crystal & symmetry & case & lab value & method & volume [Å³/atom] \\
\hline
TiZrSeTe$_3$ & P3m1 & - & - & r2SCAN+rVV10 & 28.3 \\
La$_2$NiZnC & P4/mmm & - & - & r2SCAN+SOC & 21.1 \\
Ba2TiSnO6 & Fm-3m & at 6 GPa & - & GGA-PBEsol & 12.8 \\
Ti3GaB & Pm-3m & - & - & rVV10 & 15.4 \\
ZrTaSnS$_6$ & P3m1 & at 3 GPa & - & HSE06+D3(BJ) & 19.2 \\
ScIrGa$_5$ & P4/mmm & - & - & WC & 16.9 \\
plumbous oxide (PbO) & Pnma & -1% biaxial strain in the (100) plane & unstrained PbO (P4/nmm): volume = 19.65 Å³/atom (30 K, diffraction) & rVV10 & 19.3 \\
Ag$_2$ZnSiSSe$_3$ & Cm & - & - & DFT-LDA & 22.1 \\
Ti$_2$NbCN$_2$ & Imm2 & - & - & GGA-PBEsol & 9.9 \\
ZrZnGa$_2$ & P4/mmm & at 1.5 GPa & - & r²SCAN & 16.3 \\
SnGeSi & Cm & - & - & HSE & 25.5 \\
MgZr$_2$Ta & Cmmm & - & - & PET-MAD-S 1.6 (machine-learned potential) & 21.6 \\